defect chalcopyrite CdAl$_2$Te$_4$
functional: HSE06 hybrid DFT
electronic dielectric constant: 6.97
n: 2.64
birefringence: 0.002
normal-incidence reflectivity from ε$_∞$: 0.203
electronic part of the polarisability (α$_{el}$): 35.9 Å³ per formula unit

lanthanum scandium vanadium oxide La$_2$ScVO$_6$ (space group P2$_1$/c)
functional: r²SCAN+U and HSE06
electronic dielectric constant: 4.60
lattice contribution to the static dielectric constant: 21.4
n: 2.14
birefringence: 0.055
normal-incidence reflectivity from ε$_∞$: 0.133
electronic part of the polarisability (α$_{el}$): 16.6 Å³ per formula unit

silver palladium tin fluoride Ag$_2$PdSnF$_8$ (space group P$\bar{1}$)
functional: HSE06 hybrid DFT
electronic dielectric constant: 2.58
n: 1.61
birefringence: 0.177
normal-incidence reflectivity from ε$_∞$: 0.054
electronic part of the polarisability (α$_{el}$): 15.0 Å³ per formula unit

rock-salt lead selenide
functional: r²SCAN and r²SCAN+rVV10
electronic dielectric constant: 17.6
lattice contribution to the static dielectric constant: 177
n: 4.20
birefringence: 0.000
normal-incidence reflectivity from ε$_∞$: 0.378
electronic part of the polarisability (α$_{el}$): 11.7 Å³ per formula unit
measured: electronic permittivity 22.9, refractive index 4.54 (NaCl-type, at 6000 nm)

rubidium vanadium bromide RbVBr$_3$ (space group P6$_3$/mmc)
functional: HSE06 hybrid DFT
electronic dielectric constant: 3.23
n: 1.80
birefringence: 0.094
normal-incidence reflectivity from ε$_∞$: 0.081
electronic part of the polarisability (α$_{el}$): 15.1 Å³ per formula unit

Cu2VO3(PO4) (space group Cm)
functional: HSE06 hybrid DFT
electronic dielectric constant: 3.69
n: 1.92
birefringence: 0.203
normal-incidence reflectivity from ε$_∞$: 0.099
electronic part of the polarisability (α$_{el}$): 14.9 Å³ per formula unit

Ag2 Cr2 Ge1 S6 (space group C2/m)
functional: HSE06 hybrid DFT
electronic dielectric constant: 6.82
n: 2.61
birefringence: 0.281
normal-incidence reflectivity from ε$_∞$: 0.199
electronic part of the polarisability (α$_{el}$): 35.9 Å³ per formula unit

Sr$_2$P$_2$O$_7$ (strontium pyrophosphate) (space group Pnma)
functional: r2SCAN meta-GGA
electronic dielectric constant: 2.57
lattice contribution to the static dielectric constant: 6.38
n: 1.60
birefringence: 0.015
normal-incidence reflectivity from ε$_∞$: 0.054
electronic part of the polarisability (α$_{el}$): 13.0 Å³ per formula unit

Ba1 O7 Te2 Zn1 (space group Ama2)
functional: HSE06 hybrid DFT
electronic dielectric constant: 3.76
n: 1.94
birefringence: 0.200
normal-incidence reflectivity from ε$_∞$: 0.102
electronic part of the polarisability (α$_{el}$): 18.0 Å³ per formula unit

NdBO3 (space group Pnma)
functional: HSE06 hybrid DFT
electronic dielectric constant: 3.40
n: 1.84
birefringence: 0.093
normal-incidence reflectivity from ε$_∞$: 0.088
electronic part of the polarisability (α$_{el}$): 6.23 Å³ per formula unit
measured: refractive index 1.903 (at 589 nm, greatest principal value)

zinc cobalt chromium oxide ZnCoCr$_4$O$_8$ (space group F$\bar{4}$3m)
functional: r²SCAN+U and HSE06
electronic dielectric constant: 4.51
lattice contribution to the static dielectric constant: 4.82
n: 2.12
birefringence: 0.000
normal-incidence reflectivity from ε$_∞$: 0.130
electronic part of the polarisability (α$_{el}$): 18.7 Å³ per formula unit

gallium vanadium fluoride GaVF$_6$ (space group R$\bar{3}$)
functional: r²SCAN+U and HSE06
electronic dielectric constant: 2.30
lattice contribution to the static dielectric constant: 3.80
n: 1.52
birefringence: 0.009
normal-incidence reflectivity from ε$_∞$: 0.042
electronic part of the polarisability (α$_{el}$): 6.94 Å³ per formula unit

Nb3 O13 Sb3 (space group Cm)
functional: HSE06 hybrid DFT
electronic dielectric constant: 4.25
n: 2.06
birefringence: 0.183
normal-incidence reflectivity from ε$_∞$: 0.120
electronic part of the polarisability (α$_{el}$): 36.6 Å³ per formula unit

lithiotantite (LiTa$_3$O$_8$)
functional: r2SCAN meta-GGA
electronic dielectric constant: 4.69
lattice contribution to the static dielectric constant: 22.9
n: 2.17
birefringence: 0.070
normal-incidence reflectivity from ε$_∞$: 0.136
electronic part of the polarisability (α$_{el}$): 18.1 Å³ per formula unit

6H hexagonal perovskite Ba$_3$SrTa$_2$O$_9$
functional: r2SCAN meta-GGA
electronic dielectric constant: 3.71
lattice contribution to the static dielectric constant: 15.9
n: 1.93
birefringence: 0.085
normal-incidence reflectivity from ε$_∞$: 0.100
electronic part of the polarisability (α$_{el}$): 28.1 Å³ per formula unit

La2MgTiO6 (space group R-3)
functional: r2SCAN meta-GGA
remark: has imaginary modes
electronic dielectric constant: 4.85
lattice contribution to the static dielectric constant: 40.1
n: 2.20
birefringence: 0.064
normal-incidence reflectivity from ε$_∞$: 0.141
electronic part of the polarisability (α$_{el}$): 16.3 Å³ per formula unit